{"compound": "TiHfSrBaO6", "space_group": "P4_2/mmc, tetragonal", "method": "MACE-MPA-0+D3(BJ) (machine-learned potential)", "formation energy from the elements [eV/atom]": -3.47}
{"compound": "Ga2TeSe", "space_group": "P-6m2, hexagonal", "system": "P-6m2 atomic arrangement with 35% mixed pairs", "method": "PBE+D4", "remark": "doubtful: it includes the strain energy of another functional's geometry", "formation energy from the elements [eV/atom]": -0.39}
{"compound": "YLuAl2O6", "space_group": "I-42m", "method": "LDA", "remark": "doubtful: it includes the strain energy of another functional's geometry", "formation energy from the elements [eV/atom]": -3.62}
{"compound": "In4Te2SeS", "space_group": "P3m1, trigonal", "system": "P3m1 atomic arrangement with 12% mixed pairs", "method": "LDA", "formation energy from the elements [eV/atom]": -0.41}
{"compound": "SrLi4Se2I2", "space_group": "P4/mmm, tetragonal", "method": "RPBE", "formation energy from the elements [eV/atom]": -1.39}
{"compound": "rock-salt LaN", "space_group": "Fm-3m", "experimental value": "formation enthalpy = -72 kcal/mol (NaCl type)", "method": "r2SCAN", "remark": "doubtful: it includes the strain energy of another functional's geometry", "formation energy from the elements [eV/atom]": -1.59}
{"compound": "ScLaO3", "space_group": "P3m1, trigonal", "method": "PW91", "remark": "doubtful: it includes the strain energy of another functional's geometry", "formation energy from the elements [eV/atom]": -3.34}
{"compound": "HfZr3Se8", "space_group": "P-4m2, tetragonal", "method": "SevenNet-l3i5 (machine-learned potential)", "formation energy from the elements [eV/atom]": -1.09}
{"compound": "SnNiCuAu", "space_group": "Pmn2_1, orthorhombic", "method": "LDA", "formation energy from the elements [eV/atom]": -0.06}
{"compound": "Ruddlesden–Popper Zr2Ba3O7", "method": "SevenNet-0 (machine-learned potential)", "formation energy from the elements [eV/atom]": -3.17}
{"compound": "Al2GaN3", "space_group": "P3m1, trigonal", "system": "P3m1 atomic arrangement with 17% mixed pairs", "method": "LDA", "formation energy from the elements [eV/atom]": -1.43}
{"compound": "rock-salt HfN", "space_group": "Fm-3m, cubic", "experimental value": "formation enthalpy = -373.6 kJ/mol (298 K, Kubaschewski thermochemical tables)", "method": "revTPSS", "formation energy from the elements [eV/atom]": -1.86}